Calculations on AlB2-type VB2 (+1.5% shear deformation between [0001] and [1-100]) with HSE yield a density of states within about 0.2 eV of the Fermi level of 0.302 states/eV per atom, a mean Fermi velocity of 6.214 10⁵ m/s, an energy relative to the unstrained cell of 1.377 meV/atom and a shear stress of 3.836 GPa. With HSE, we obtain for tetragonal Ga4PAs2Sb (I-4) (under uniaxial strain of -1% in the [110] direction) a lowest optical phonon at the zone centre (negative if imaginary) of 78.86 cm⁻¹. Calculations on tetragonal Mg4VO5 (I4/m) with HSE (remark: not the ground state) yield a calculated band gap of 2.72 eV. Calculations on monoclinic Ba5Sb2P2 (Cc) with r²SCAN (remark: doubtful) yield a mean electron mass of 1.43 m_e. Calculations on Zr3TiO8 (P-43m) (-1.6% biaxial strain in the (001) plane) with rigid-ion Morse (force field) yield a volume of 10.8 Å³/atom. With PET-OMAD-S (machine-learned potential), we obtain for K2PdPt2Te4 (Fmmm) an energy of formation of -0.51 eV/atom. With r²SCAN, we obtain for CdSnS2 (C2/m) a lowest optical phonon at the zone centre (negative if imaginary) of 30.31 cm⁻¹. Calculations on tetragonal TaNbRh4Al6 (I4/mmm) with r²SCAN yield a density of states within about 0.4 eV of the Fermi level of 0.345 states/eV per atom, a highest zone-centre vibration of the computed cell of 403.2 cm⁻¹ and an energy of mixing from NbRh2Al3 and TaRh2Al3 in the P4/mmm structure of 2.139 meV/atom. Calculations on orthorhombic CuZn2Si (Pmm2) with GGA-PBEsol yield a lowest optical phonon at the zone centre (negative if imaginary) of 65.98 cm⁻¹. With HSE, we obtain for Heusler LiAg2In a volume of 18.0 Å³/atom. As measured, it has a volume of 17.72 Å³/atom (diffraction). With HSE, we obtain for Ru2Ge (P-62m) (remark: doubtful: it includes the strain energy of another functional's geometry) an energy of formation of -0.07 eV/atom. With r²SCAN, we obtain for tetragonal Sr2Ca2Ru4SiGe3 (I4mm) (biaxially strained by +0.8% in the (001) plane) a strain normal to the (001) plane of -0.982 %. With r2SCAN+D3(BJ), we obtain for rhombohedral ZnIn2GeO6 (R3) a volume of 11.1 Å³/atom. With HISS, we obtain for cubic Na (Im-3m) a calculated band gap of 0.00 eV. When it is measured, the band gap is 0 eV (bcc, a metal, no gap). With r2SCAN+rVV10, we obtain for Ti4GePN2 (P-6m2) a calculated band gap of 0.00 eV. Calculations on tetragonal CaFe2Si2 (I4/mmm) with HSE12 yield a calculated band gap of 0.00 eV. Calculations on K2TeBr4I2 (I4/m) (on the lattice of Rb2TeBr4I2) with GGA-PBEsol (remark: without LO-TO splitting) yield a top optical phonon of 180 cm-1. With r²SCAN, we obtain for cubic MgHfRhGa (F-43m) a calculated band gap of 0.00 eV. With MS1, we obtain for cubic W3Co (Pm-3n) an energy of formation of 0.15 eV/atom. With r²SCAN, we obtain for monoclinic LuSeO3F (P2_1/m) a highest zone-centre vibration of the computed cell of 870.0 cm⁻¹. Calculations on hexagonal NaNbS2 (P6_3/mmc) with GW (G₀W₀@PBE) yield a calculated smallest direct gap of 1.857 eV. With rSCAN, we obtain for trigonal ScInPbBr6 (P312) (remark: doubtful: it includes the strain energy of another functional's geometry) an energy of formation of -1.51 eV/atom. With HSE, we obtain for orthorhombic Ti3GaAl2 (Cmmm) a calculated band gap of 0.00 eV. Calculations on Pb6HgSTe6 (R3m) with r²SCAN yield a volume of 32.6 Å³/atom. Calculations on NaPVO4 (I-4) with r²SCAN yield a density of 2.850 g/cm³, a mean distance to the nearest neighbour of 1.726 Å, a lattice constant a of 5.429 Å, a lattice constant c of 6.677 Å and a mean distance from the P site to its 4 nearest neighbours of 1.544 Å. Calculations on ZrV5C6 (P4/mmm) with GGA-PBEsol yield a density of states within about 0.4 eV of the Fermi level of 0.559 states/eV per atom, a shear modulus (Hill average) of 196.4 GPa, a Young's modulus (Hill average) of 481.4 GPa, an elastic constant C11 of 540.1 GPa, an elastic constant C12 of 206.2 GPa and an elastic constant C13 of 126.2 GPa. Calculations on trigonal CsLiTiF6 (P312) with r²SCAN yield a calculated smallest direct gap of 5.455 eV. With HSE, we obtain for orthorhombic HfGeO4 (Cmmm) (biaxially strained by +2% in the (001) plane) a calculated band gap of 3.30 eV. Calculations on M'-LuTaO4 with GGA-PBEsol yield an elastic Debye temperature of 391.8 K. With r²SCAN, we obtain for monoclinic ScBiO4 (P2/c) a volume of 12.6 Å³/atom. With HSE, we obtain for LiGaTe2 (R-3m) an energy of formation of -0.52 eV/atom. Calculations on ZrSn3S6Te2 (P3m1) with r2SCAN+D3(BJ) yield a density of states within about 0.4 eV of the Fermi level of 0.184 states/eV per atom.